{"formula": "CaBeAsH", "sg": "P3m1", "xc": "PBEsol", "remark": "without LO-TO splitting", "highest zone-center phonon [cm-1]": 1429}
{"formula": "wurtzite MgSe", "sg": "P63mc", "case": "-0.75% biaxial strain in the (11-20) plane", "xc": "PBEsol", "remark": "without LO-TO splitting", "highest zone-center phonon [cm-1]": 289}
{"formula": "LaAgSi2", "sg": "Cmcm", "xc": "r2SCAN", "remark": "without LO-TO splitting", "highest zone-center phonon [cm-1]": 429}
{"formula": "Gd₃As₂Bi", "sg": "P3̄m1", "xc": "PBEsol", "remark": "without LO-TO splitting", "highest zone-center phonon [cm-1]": 180}
{"formula": "MgBe₂Se₃", "sg": "Cc", "xc": "r2SCAN", "remark": "without LO-TO splitting", "highest zone-center phonon [cm-1]": 508}
{"formula": "HfZrTi2S8", "sg": "P3m1", "xc": "r²SCAN+rVV10", "remark": "without LO-TO splitting", "highest zone-center phonon [cm-1]": 377}
{"formula": "Ag₂HgSnSTe₃", "sg": "Cm", "case": "at 2 GPa", "xc": "PET-OMat-S (machine-learned potential)", "remark": "without LO-TO splitting", "highest zone-center phonon [cm-1]": 296}
{"formula": "MgZn₄SSe₄", "sg": "I4̄m2", "case": "-1% uniaxial deformation along [001]", "xc": "PBEsol", "remark": "without LO-TO splitting", "highest zone-center phonon [cm-1]": 341}
{"formula": "m-hafnium oxide", "xc": "PBEsol", "remark": "without LO-TO splitting", "highest zone-center phonon [cm-1]": 756, "expt.": "highest zone-centre phonon = 773 cm⁻¹ (Raman scattering)"}
{"formula": "Ba₂AuO₂F", "sg": "R3̄m", "xc": "HSE06", "remark": "without LO-TO splitting", "highest zone-center phonon [cm-1]": 595}
{"formula": "Ca₂HfTaN₄", "sg": "P2/m", "xc": "PBEsol", "remark": "without LO-TO splitting", "highest zone-center phonon [cm-1]": 622}
{"formula": "β-zinc molybdate", "xc": "HSE06", "remark": "without LO-TO splitting", "highest zone-center phonon [cm-1]": 917, "expt.": "highest zone-centre phonon = 878 cm⁻¹ (powder, FT-Raman)"}